When PbHg4S3Se2 [I4mm] is calculated with HSE06 hybrid DFT (remark: doubtful: it includes the strain energy of another functional's geometry), the E_form is -0.10 eV atom⁻¹. When Ba2CoPtN [#123] (at 4 GPa) is calculated with DFT-LDA, the net magnetic moment μ is 0.00 Bohr magnetons per atom. We ran DFT (PBEsol) on Sc3Hf2TaIr6 [#65] and found that its calculated band gap is 0.00 eV. We ran PBEsol+D3(BJ) on Hg4SSe3 [#25] (remark: doubtful: it includes the strain energy of another functional's geometry) and found that its E_form is -0.14 eV atom⁻¹. We ran optPBE-vdW on Ti4W5 [#139] and found that its average DOS within approximately ±0.2 eV of the Fermi level is 1.318 states/eV per atom. We ran AM05 on CoRu5Sn6 [#12] and found that its average DOS within approximately ±0.4 eV of the Fermi level is 1.088 states/eV per atom, its spin polarization near the Fermi level is -25.33 % and its largest local spin magnetic moment μ_spin is 1.396 μB. We ran GLLB-SC on Si2C3 [#12] (uniaxially strained by +2% along [100]) and found that its CBM effective mass is 0.61 m₀. When HfTiSi2O8 [#119] is calculated with vdW-DF2, the calculated band gap is 2.28 eV. We ran SOGGA on NiCu8In5 [Amm2] and found that its average DOS within approximately ±0.4 eV of the Fermi level is 0.285 states/eV per atom. When Nb4VCo5 [P4/mmm] is calculated with GAM, the average DOS within approximately ±0.2 eV of the Fermi level is 1.280 states/eV per atom. We ran r2SCAN meta-GGA on Ta3TiMn8Al4 [#221] (remark: doubtful) and found that its volume per atom is 14.5 Å³/atom. When In3Ga5Se5S3 [#156] is calculated with r²SCAN+D4, the CBM effective mass is 0.16 m₀. When Na2Ge2Se5 [#14] is calculated with vdW-DF-C09, the volume per atom is 28.1 Å³/atom. Experiment gives Na2Ge2Se5 (Pna21) a volume of 26.54 Å³/atom (293 K, diffraction). We ran MS-B86bl on Ti4Ga3Al [#25] and found that its E_form is -0.47 eV atom⁻¹. When YCuZnGe2 [#107] is calculated with OFR2 (remark: doubtful: it includes the strain energy of another functional's geometry), the E_form is -0.37 eV atom⁻¹. When InGaB2N4 [#121] is calculated with rSCAN, the calculated Eg^dir is 2.496 eV.